Simulation summary

orthorhombic Mn₂Fe₃Al₃ (Immm, #71) | MACE-MPA-0 (machine-learned potential) | volume 11.7 Å³ per atom
orthorhombic Cr₂Te₂BrI (Pmm2, #25) | r2SCAN+D3(BJ) | volume 28.1 Å³ per atom
tetragonal Ba₄SiGe₃N₈ (P4̄, #81) | r²SCAN | volume 15.5 Å³ per atom
orthorhombic Au₂ZnGeS₄ (Pmn2₁, #31) | PET-OMAD-S (machine-learned potential) | volume 20.7 Å³ per atom
tetragonal Zr₂Cu₂SiGeAs₂ (P4̄m2, #115) | PET-OMat-S (machine-learned potential) | volume 16.5 Å³ per atom
monoclinic FrPbSb (C2/m, #12) | PET-MAD-S 1.6 (machine-learned potential) | volume 45.7 Å³ per atom
rhombohedral RbNa₂Au₃Bi₂ (R3̄m, #166) | r²SCAN | volume 28.3 Å³ per atom
hexagonal CaSb (P6₃/mmc, #194) | LDA | volume 30.3 Å³ per atom
rhombohedral PtNi₃ (R3̄m, #166) | MACE-MPA-0 (machine-learned potential) | volume 12.4 Å³ per atom
BeZn2Hg2Te5 (Pm) | r²SCAN | volume 30.0 Å³ per atom
Sc3RuPt2 (P4/mmm) | GGA-PBEsol | volume 16.7 Å³ per atom
tetragonal Zr₂Ni₂GaSb (I4̄2d, #122) | r2SCAN+rVV10 | volume 17.8 Å³ per atom
tetragonal RhZnBi₄ (P4/mmm, #123) | optB88-vdW | volume 28.6 Å³ per atom
monoclinic Pb₂CdHgSn₄Se₈ (P2/m, #10) | PET-OMAD-S (machine-learned potential) | volume 25.9 Å³ per atom
triclinic MnTa₂F₁₂ (P1̄, #2) | r2SCAN+rVV10 | volume 13.5 Å³ per atom
BaCrO4 (Pnma) | GGA-PBEsol | volume 15.0 Å³ per atom; vs measured: volume 15.38 Å³/atom (diffraction)
hexagonal Ta₄CN₃ (P6̄m2, #187) | r²SCAN | volume 10.9 Å³ per atom
CaMgGe (P4/nmm) | GGA-PBEsol | volume 23.2 Å³ per atom
rhombohedral HfSHBr (R3m, #160) | HSE06+D3 | volume 17.7 Å³ per atom
orthorhombic FeRu₃CoNi₂ (Amm2, #38) | GGA-PBEsol (remark: doubtful) | volume 11.7 Å³ per atom
monoclinic Zr₂Sn₃S₃Se₇ (Cm, #8) | r2SCAN+D3(BJ) | volume 25.4 Å³ per atom
orthorhombic HfZr₃N₄O₂ (Amm2, #38) | HSE | volume 17.5 Å³ per atom
monoclinic MgZnSe₂ (Cm, #8) | HSE | volume 24.6 Å³ per atom
tetragonal ZrTiCo₂Ni₁₂ (I4/mmm, #139) | LDA | volume 10.8 Å³ per atom